Formula  Symmetry  Case  Method  Bulk modulus [GPa]  lab value
ZnInGaTe2Se2  C2  -  PBEsol+U+D3(BJ)-ATM  40  -
GaAl5As6  C222  -  r2SCAN  76  -
Ba5Bi2OS  P4/mmm  -  MACE-MPA-0 (machine-learned potential)  30  -
V2TaNbC4  Pmm2  -  MACE-MPA-0 (machine-learned potential)  317  -
BiInO2S  P4mm  -  LDA  98  -
Pd5Pt  P4/mmm  -  EAM (force field)  216  -
Sn3GeRuP4  P1  -  PBEsol  95  -
YHfB4  P6/mmm  superlattice period 1 + 1  PET-OMAD-S (machine-learned potential)  192  -
RuAgCu2  Pmm2  -  PBEsol  184  -
NbSn3S8  P-3m1  -  rVV10  37  -
NaSc2NbO6  R3  -  PBEsol  133  -
Hg5ZnS2Te4  P3m1  -  Stillinger-Weber (force field)  50  -
LiTiPtTl  F-43m  -  MACE-MPA-0 (machine-learned potential)  139  -
Hf3TiBi2P2  P3m1  -  PBEsol  120  -
Zn2Cd2SeTe3  C2  -  Stillinger-Weber (force field)  53  -
B4P2AsSb  P-4m2  -  r2SCAN  143  -
Ta3W2Mo  Cmm2  -  MACE-MPA-0 (machine-learned potential)  279  -
Cu2CdCl4  P-42m  -  PET-OMAD-S (machine-learned potential)  24  -
sulvanite-type Cu3VTe4  -  -  r2SCAN  34  -
Sr2CuZn  R3m  -  PET-OMat-S (machine-learned potential)  19  -
WB2  R-3m  -  PET-OMAD-S (machine-learned potential)  299  WB2 (P63/mmc): bulk modulus = 349 GPa (powder, ultrasonic)
CaAg3Si2  P6/mmm  -  PET-OMat-S (machine-learned potential)  74  -
Na4Au2PBi  Amm2  -  HISS  29  -
Hf2SnSTe5  Cm  -  r2SCAN+D3(BJ)  22  -
Be4CdS5  I-4m2  -  PBEsol  88  -
BaRuRhP2  I-4m2  -  HSE06  101  -
Ir4Mg4AlB  C2/m  -  PET-OMAD-S (machine-learned potential)  134  -
TiW3B4  Pmm2  -  PET-OMAD-S (machine-learned potential)  287  -
NaLi5  P-62m  -  PET-OMAD-S (machine-learned potential)  12  -
Ti3VGa2N2  P3m1  -  MACE-MPA-0 (machine-learned potential)  147  -
Pd5Cd  P4/mmm  -  PBEsol  179  -
AsSBr  P2_1/m  -  rVV10  24  -